At the DFT-PBE level, ordered Si0.5Ge0.5 (P-3m1) (on the lattice of SiSn) shows a compression modulus of 19 GPa.

At the Stillinger-Weber (force field) level, ordered ZnSe0.4Te0.6 (I-4m2) shows a compression modulus of 70 GPa.

At the DFT-PBEsol level, InBaO2I (Cmcm) shows a compression modulus of 34 GPa.

According to PET-OMAD-S (machine-learned potential), PbPtSeTe (P4/mmm) has a compression modulus of 83 GPa.

According to PET-OMat-S (machine-learned potential), ScMg4RbAs4 (P2/m) has a compression modulus of 47 GPa.

According to DFT-r2SCAN, SnTe (Fm-3m) (on the lattice of GeTe) has a compression modulus of 94 GPa. In the lab, unstrained SnTe (NaCl type, Fm-3m) shows a bulk modulus of 42 GPa (mean cation polyhedral modulus, equals crystal's by symmetry).

At the DFT-PBE level, Al3Ir (P-6m2) shows a compression modulus of 113 GPa.

At the DFT-r2SCAN level, body-centered cubic niobium shows a compression modulus of 173 GPa. In experiments on it, the bulk modulus is 170 GPa.

According to MACE-MPA-0+D3(BJ) (machine-learned potential), MgCaPI (R3m) has a compression modulus of 48 GPa.

According to PET-OMat-S (machine-learned potential), Sn2NiAu (R3) has a compression modulus of 92 GPa.

According to RPBE, Pb2RbPBr2 (P-6m2) has a compression modulus of 25 GPa.

According to optB88-vdW, 1T-hafnium diselenide has a compression modulus of 35 GPa.

According to DFT-PBE, Bi2Mg2Ca (P-3m1) (on the lattice of CaMg2Sb2) has a compression modulus of 45 GPa. Experiment gives unstrained Bi2Mg2Ca (P-3m1) a bulk modulus of 36 GPa (resonant ultrasound spectroscopy).

According to SevenNet-l3i5 (machine-learned potential), hexagonal cadmium telluride has a compression modulus of 37 GPa. In experiments on CdTe (zincblende, F-43m), the bulk modulus is 42 GPa (powder, high-pressure XRD).

According to DFT-r2SCAN, fcc tin (remark: doubtful: the differences between the cells may be largely numerical noise or rounding) has a compression modulus of 52 GPa. As measured, Sn (I41/amd) has a bulk modulus of 53 GPa.

At the PET-OMat-S (machine-learned potential) level, Ni5CoO6 (P-3m1) shows a compression modulus of 180 GPa.